## trigonal CdMoO6Si (P312), +3.6% axial strain in the [1-100] direction
GW (G₀W₀@PBE) results
calculated smallest direct gap: 3.455 eV

## orthorhombic O6Pb2SnTi (Pmm2), applied [100]–[010] shear of +4.5%
HSEsol results
calculated smallest direct gap: 2.987 eV

## β-NaS, external pressure of 6 GPa
HSE06@PBE results
calculated smallest direct gap: 2.451 eV

## As2Te3, 2D form, strained +1.2% along both in-plane axes
HSE06@PBE results
calculated smallest direct gap: 1.063 eV

## Ga2O3 (Ia-3)
PBE0@PBE results
calculated smallest direct gap: 4.627 eV
experimental value: Ga2O3 (β, C2/m): smallest direct gap 4.9 eV (ARPES)

## orthorhombic ordered Hf0.25Ti0.75O2 (Immm)
GGA-PBE results
calculated smallest direct gap: 2.105 eV

## Bi2SeTe2, 2D form, strained -0.75% along both in-plane axes
HSE06@PBE results
calculated smallest direct gap: 1.678 eV

## brookite (O2Ti), -1.5% axial strain in the [010] direction
B3LYP results
calculated smallest direct gap: 4.123 eV
experimental value: unstrained O2Ti (brookite, Pbca): band gap 3.0 eV

## Y2GaVO7 (Cm), -2.25% uniaxial strain along [010]
GGA-PBEsol results
calculated smallest direct gap: 2.990 eV

## InGa3TeSe3 (P3m1)
GW (G₀W₀@PBEsol) results
calculated smallest direct gap: 0.765 eV

## tetragonal H2LiN
HSE06@PBE results
calculated smallest direct gap: 4.994 eV

## HfSSe, sheet
GGA-PBE results
calculated smallest direct gap: 1.628 eV

## tetragonal ordered Sc0.5Ga0.5N (P-4m2)
r²SCAN results
calculated smallest direct gap: 3.302 eV

## cubic KO3Ta (Pm-3m), +3% axial strain in the [110] direction
HSE06@PBE results
calculated smallest direct gap: 4.352 eV
experimental value: unstrained KO3Ta (Pm-3m): smallest direct gap 4.35 eV (single crystal, spectroscopic ellipsometry)

## tetragonal ordered Sc0.5In0.5N (P4/mmm)
GW (G₀W₀@LDA) results
calculated smallest direct gap: 1.703 eV

## zinc-blende GaP
GW (G₀W₀@PBE) results
calculated smallest direct gap: 2.443 eV
experimental value: smallest direct gap 2.88 eV (0 K, optical absorption)

## Zr4S5Se3, sheet, +0.8% biaxial strain in its plane
HSE06@PBE results
calculated smallest direct gap: 1.749 eV

## orthorhombic AsGa6P5 (Pmm2), -0.8% (100) biaxial strain
GLLB-SC results
calculated smallest direct gap: 2.315 eV

## trigonal ordered In0.5Ga0.5As (P3m1)
HSE results
calculated smallest direct gap: 0.469 eV
experimental value: In0.5Ga0.5As (alloy, F-43m): band gap 0.81 eV

## tetragonal ordered Cs0.5K0.5F (P4/mmm), fixed CsRbF2 cell
mBJ results
calculated smallest direct gap: 8.423 eV

## trigonal ordered GaTe0.25Se0.5S0.25 (P3m1)
r2SCAN+rVV10 results
calculated smallest direct gap: 0.940 eV

## thortveitite-type As2Mg2O7 (C2/m), -3% (010) biaxial strain
PBE0@PBE results
calculated smallest direct gap: 5.954 eV

## orthorhombic GeO6Si2 (C222)
PBE0@PBE results
calculated smallest direct gap: 7.394 eV

## rhombohedral AgCl2Li (R-3m), +1.6% axial strain in the [1-100] direction
HSE06@PBE results
calculated smallest direct gap: 4.568 eV